Calculated properties

Calculations on LuInN2 in I41/amd with r2SCAN meta-GGA yield an E_f of -1.01 eV atom⁻¹.
With PET-OMat-S (machine-learned potential), we obtain for AgIrNi2 in R-3m a B0 of 179 GPa.
Calculations on Cs2H6IrK in Fm-3m with DFT-LDA (remark: without LO-TO splitting) yield a highest-frequency Γ mode without LO–TO splitting of 2025 cm⁻¹.
Calculations on CdN2Ti in R-3m with HSE06 hybrid DFT (remark: doubtful: it includes the strain energy of another functional's geometry) yield an E_f of -0.62 eV atom⁻¹.
Calculations on HgZnTe2 in P-4m2 (-1.5% biaxial strain in the (001) plane) with r2SCAN meta-GGA yield a unit-cell parameter a of 4.404 Å, a length of lattice vector c of 6.491 Å, a ρ of 6.875 g/cm3, a ⟨dNN⟩ of 2.696 Å, a shortest Hg–neighbor distance in the first coordination shell of 2.821 Å and a d_max from Hg to its first coordination shell of 2.821 Å.
Experimentally, Al0.75Sc0.25N (wurtzite, P63mc) has a static permittivity of 12.5 (film, along c, impedance spectroscopy). With DFT (PBEsol), we obtain for Al3N4Sc in R3m a static k value of 10.1.
With PET-OMAD-S (machine-learned potential), we obtain for AlAs2In2N in Cm a G_VRH of 35.05 GPa, a VRH Young's modulus of 91.24 GPa, a Hill-averaged Poisson ratio of 0.301, an empirically estimated Vickers hardness of 5.293 GPa, a vL (polycrystal) of 4.756 km s⁻¹ and a polycrystalline shear wave velocity of 2.536 km s⁻¹.
Calculations on Ru3Ti4W in P4/mmm with DFT (PBEsol) yield an elastic stiffness constant C33 of 385.4 GPa, an elastic stiffness constant C44 of 91.94 GPa, a Hill-averaged Poisson ratio of 0.304, a vL (polycrystal) of 6.103 km s⁻¹, a polycrystalline shear wave velocity of 3.237 km s⁻¹ and a ΘD (elastic) of 441.8 K.